First-principles data

1. ThP2S6 [P4_2/m]: HSE06 theoretical energy gap 3.50 eV
2. Ru2SnSe2I4 [C2/m]: HSE06 theoretical energy gap 0.69 eV
3. AlGaRb2F6 [Fm-3m]: TASK theoretical energy gap 6.55 eV
4. Hg2GeSe4 [I-42m]: HSEsol theoretical energy gap 1.36 eV; vs expt.: Hg2GeSe4 (low-temperature tetragonal, I-4): band gap 1.17 eV
5. Ag2KPS4 [I-42m]: HSE06 theoretical energy gap 2.23 eV; vs expt.: optical gap 2.92 eV (at an unstated temperature, from a Tauc plot)
6. PtMg6O8 [Fm-3m]: r²SCAN+rVV10 theoretical energy gap 3.01 eV
7. MnCoMg2O4 [R3m]: r²SCAN+U theoretical energy gap 2.77 eV
8. Pt2IrCo2 [P4_12_12]: r2SCAN theoretical energy gap 0.00 eV
9. AuCs6SbTe [P-6]: HSE06 theoretical energy gap 1.03 eV
10. ZnCdS2 [Pna2_1]: DD-RSH-CAM with spin-orbit coupling theoretical energy gap 3.30 eV
11. TaSrBO5 [C2/c]: HSE06 theoretical energy gap 4.66 eV
12. Fe2ThSi2 [I4/mmm], NSP calculation: r2SCAN theoretical energy gap 0.00 eV